First-principles data

revPBE predicts that L12 LuPd$_3$ has an E$_{form}$ of -0.86 eV atom⁻¹.

HSE06+D3 predicts that C$_2$LuNi [Amm2] has an E$_{form}$ of -0.41 eV atom⁻¹.

Experiment gives C4K2N4Zn (Fd-3m) a volume of 22.41 Å³/atom (diffraction). PBE gives spinel-type C$_4$K$_2$N$_4$Zn a cell volume per atom of 23.2 Å³ per atom.

vdW-DF3-opt2 gives monoclinic CuF$_2$ (remark: in its own antiferromagnetic order) a net magnetic moment μ of 0.00 Bohr magnetons per atom.

optB86b-vdW predicts that Sn2P2S6 [Pc] has an E$_{form}$ of -0.41 eV atom⁻¹.

r2SCAN+rVV10 predicts that Li2In2SiSe6 [Cc] has an E$_{form}$ of -0.89 eV atom⁻¹.

r2SCAN+D3 gives Pd2TiIn [Fm-3m] a cell volume per atom of 16.1 Å³ per atom.

In experiments on Cu2MgS4Si (Pmn21), the band gap is 3.2 eV (powder, UV/Vis/NIR diffuse reflectance). B3LYP predicts that wurtz-stannite Cu$_2$MgS$_4$Si (geometry optimized with r2SCAN) has a calculated band gap of 3.43 eV.

In experiments on BiClS (Pnma), the band gap is 1.89 eV (experimental value quoted from Springer Materials). r2SCAN0 gives demicheleite-(Cl) (BiClS) a calculated band gap of 3.62 eV.

LDA predicts that Pd2HfGa [Fm-3m] has a net magnetic moment μ of 0.00 Bohr magnetons per atom.

Experiment gives CuS2Sb (Pnma) a = 6.016, b = 3.797, c = 14.499 Å (powder XRD, on the paper's own axes). PBE predicts that chalcostibite CuS$_2$Sb has an a-axis lattice constant of 6.140 angstrom, a b of 3.836 angstrom and a lattice parameter c of 14.503 angstrom.

Experimentally, CdTe (F-43m) has a highest zone-centre phonon of 141 cm⁻¹ (Raman scattering). PBE0 gives zinc-blende CdTe (remark: without LO-TO splitting) a maximum zone-center phonon frequency (no LO-TO splitting) of 136 cm-1.

In experiments on OTl2 (R-3m), a = 3.516, c = 37.84 Å (anti-CdI2 polytype, rhombohedral). AM05 gives OTl$_2$ [R$\bar{3}$m] an a-axis lattice constant of 3.532 angstrom and a lattice parameter c of 38.844 angstrom.

Experimentally, YIr (Pm-3m) has a formation enthalpy of -132 kJ/mol (powder, direct synthesis calorimetry at 1473 K). BEEF-vdW, with its ensemble's spread predicts that B2 YIr [Pm-3m] has an E$_{form}$ of -0.84 eV atom⁻¹.

HSEsol predicts that dwornikite (NiSO$_4$·H$_2$O) (remark: in its own antiferromagnetic order) has a net magnetic moment μ of 0.00 Bohr magnetons per atom.

Measurements on CeP12Ru4 (Im-3) find a = 8.038 Å (X-ray diffraction). SCAN gives CeP$_{12}$Ru$_4$ [Im$\bar{3}$] an a-axis lattice constant of 8.032 angstrom.

When AlNdO3 (R-3c) is measured, a = 5.322, c = 12.929 Å (neutron powder diffraction). r2SCAN+rVV10 gives rhombohedral AlNdO$_3$ an a-axis lattice constant of 5.321 angstrom and a lattice parameter c of 12.881 angstrom.

Experimentally, ReCl3 (R-3m) has a formation enthalpy of -263.6 kJ/mol (hexagonal, 298 K). PBE gives ReCl3 [R-3m] (remark: it relaxed far from the starting structure) an E$_{form}$ of -0.73 eV atom⁻¹.

r2SCANh gives zircon-type CrO$_4$Y a spin moment of chromium of 0.77 μB.

Experiment gives Ca2O7Si2Zn (P-421m) a refractive index of 1.6718 (hardystonite, at 589 nm, in the basal plane). RPBE gives melilite-type Ca$_2$O$_7$Si$_2$Zn (remark: of the electrons alone, at long wavelengths) a refractive index of 1.73 and an optical anisotropy Δn of 0.0103.

When B3CsO5 (P212121) is measured, the optical gap is 7.42 eV (absorption edge). DD-r2SCANH with spin-orbit coupling predicts that B$_3$CsO$_5$ [P2$_1$2$_1$2$_1$] (geometry optimized with r2SCAN) has a calculated minimum direct band gap of 9.72 eV.

RPBE predicts that 2H-WSe2 [P63/mmc] (remark: it relaxed far from the starting structure; the highest of several in any direction) has a LO phonon frequency at Γ of 294 cm-1.

When F2Mg (P42/mnm) is measured, a = 4.64, c = 3.06 Å (rutile). r2SCAN predicts that rutile F$_2$Mg has an a-axis lattice constant of 4.610 angstrom and a lattice parameter c of 3.036 angstrom.

In the lab, YAl3(BO3)4 (R32) shows a C11 of 404.7 GPa (295 K, ultrasonic pulse-echo), a C12 of 211.4 GPa (295 K, ultrasonic pulse-echo) and a C13 of 97.5 GPa (295 K, ultrasonic pulse-echo). r2SCANh gives YAB (YAl3(BO3)4) [R32] an orientation-averaged shear modulus G of 93.4 GPa, an isotropic Young's modulus of 244 GPa, an isotropic Poisson ratio ν of 0.306, a C$_{11}$ of 426 GPa, a C$_{12}$ of 218 GPa and a C$_{13}$ of 101 GPa.

Experimentally, CdGeLi2S4 (Pmn21) has a band gap of 3.1 eV (powder, diffuse reflectance). PBE0 predicts that CdGeLi$_2$S$_4$ [Pmn2$_1$] (geometry optimized with r2SCAN) has a calculated band gap of 4.15 eV.

In the lab, SSiZr (P4/nmm) shows a bulk modulus of 141 GPa (tetragonal PbFCl-type, high-pressure synchrotron XRD). HSEsol predicts that SSiZr [P4/nmm] has an incompressibility of 150 GPa.

In the lab, B2Hf (P6/mmm) shows a = 3.142, c = 3.476 Å (hexagonal). vdW-DF-cx predicts that hexagonal B$_2$Hf has an a-axis lattice constant of 3.137 angstrom and a lattice parameter c of 3.469 angstrom.

AM05 predicts that L12 AlNi$_3$ has a cell volume per atom of 10.9 Å³ per atom.

In the lab, GeHfO4 (I41/a) shows a bulk modulus of 242 GPa (high-pressure angle-dispersive powder X-ray diffraction). vdW-DF3-opt2 gives GeHfO$_4$ [I4$_1$/a] an incompressibility of 229 GPa.

Experimentally, InNbO4 (P2/c) has a volume of 11.96 Å³/atom (diffraction). BLYP predicts that wolframite InNbO$_4$ has a cell volume per atom of 12.8 Å³ per atom.

BEEF-vdW gives AlB2-type B$_2$Lu [P6/mmm] an E$_{form}$ of -0.67 eV atom⁻¹.

Experiment gives BaYb2CuO5 (Pnma) a = 12.065, b = 5.615, c = 7.057 Å (diffraction, on the paper's own axes). r2SCAN+U predicts that BaYb2CuO5 [Pnma] has an a-axis lattice constant of 12.041 angstrom, a b of 5.602 angstrom and a lattice parameter c of 7.069 angstrom.